{"formula": "NbWAl", "sg": "Fmm2, No. 42", "xc": "r2SCAN", "volume [Å³ per atom]": 16.5}
{"formula": "CuCd2InSe4", "sg": "Cm, No. 8", "xc": "r2SCAN", "volume [Å³ per atom]": 26.7}
{"formula": "niobium monoxide", "sg": "Pm-3m, No. 221", "case": "-0.5% strain applied along the [111] axis", "xc": "LDA", "volume [Å³ per atom]": 12.3, "measured": "unstrained NbO (Pm-3m): volume = 12.44 Å³/atom (diffraction)"}
{"formula": "rock-salt magnesium selenide", "xc": "PET-OMAD-S+D3(BJ) (machine-learned potential)", "volume [Å³ per atom]": 19.4}
{"formula": "eta-AuSn4", "sg": "Ccce, No. 68", "xc": "r2SCAN", "volume [Å³ per atom]": 25.5, "measured": "AuSn4 (Aea2): volume = 24.84 Å³/atom (diffraction)"}
{"formula": "CaZn2Ge2", "sg": "Fmmm, No. 69", "xc": "PET-MAD-S 1.6 (machine-learned potential)", "volume [Å³ per atom]": 19.3, "measured": "CaZn2Ge2 (I4/mmm): volume = 19.23 Å³/atom (diffraction)"}
{"formula": "Li2Au2TiS4", "sg": "I-42m, No. 121", "xc": "PET-OMAD-S+D3(BJ) (machine-learned potential)", "volume [Å³ per atom]": 18.1}
{"formula": "TiReS2Te2", "sg": "P3m1, No. 156", "xc": "r²SCAN+D3(BJ)-ATM", "volume [Å³ per atom]": 22.6}
{"formula": "Pb2In2STe4", "sg": "P-3m1", "xc": "rVV10", "volume [Å³ per atom]": 32.2}
{"formula": "ordered Hg0.5Zn0.5Se", "sg": "P3m1, No. 156", "xc": "PBEsol", "volume [Å³ per atom]": 25.5}
{"formula": "beta-Sn", "sg": "I41/amd", "xc": "HSE06", "volume [Å³ per atom]": 27.3, "measured": "volume = 27.05 Å³/atom (diffraction)"}
{"formula": "rock-salt scandium phosphide", "sg": "Fm-3m, No. 225", "xc": "TM", "volume [Å³ per atom]": 18.5, "measured": "volume = 18.74 Å³/atom (diffraction)"}
{"formula": "CsSiH3", "sg": "P21/m, No. 11", "xc": "WC", "volume [Å³ per atom]": 19.4}
{"formula": "V2CuSi", "sg": "P4/mmm, No. 123", "xc": "AM05", "volume [Å³ per atom]": 12.2}
{"formula": "NiAlSb", "sg": "F-43m", "xc": "PBEsol", "volume [Å³ per atom]": 17.2}
{"formula": "rock-salt TiC", "sg": "Fm-3m", "case": "+1% uniaxial strain along [110]", "xc": "PET-OMat-S (machine-learned potential)", "volume [Å³ per atom]": 10.3, "measured": "unstrained TiC (Fm-3m): volume = 10.13 Å³/atom (diffraction)"}
{"formula": "AgScS2", "sg": "P-4m2, No. 115", "xc": "HSE06", "volume [Å³ per atom]": 24.4}
{"formula": "SrIrRh", "sg": "Imma, No. 74", "xc": "PBEsol", "volume [Å³ per atom]": 18.5}
{"formula": "ordered Si0.5Ge0.5", "sg": "P-6m2, No. 187", "xc": "LDA", "volume [Å³ per atom]": 20.6}
{"formula": "InGaAl2P4", "sg": "Amm2", "case": "+0.5% biaxial strain in the (001) plane", "xc": "GFN1-xTB (tight binding)", "volume [Å³ per atom]": 22.8}
{"formula": "ordered AlP0.25As0.5Sb0.25", "sg": "P-42m, No. 111", "case": "+2.4% strain applied along the [110] axis", "xc": "GAM", "volume [Å³ per atom]": 24.9}
{"formula": "PbZn3TeSe2S", "sg": "Pm", "xc": "BEEF-vdW", "volume [Å³ per atom]": 27.7}
{"formula": "Ag4CuNCl2", "sg": "Immm", "xc": "r2SCAN", "volume [Å³ per atom]": 19.7}
{"formula": "ordered SrSn2Te2.5S0.5", "sg": "C2/m, No. 12", "xc": "MACE-MPA-0 (machine-learned potential)", "volume [Å³ per atom]": 33.4}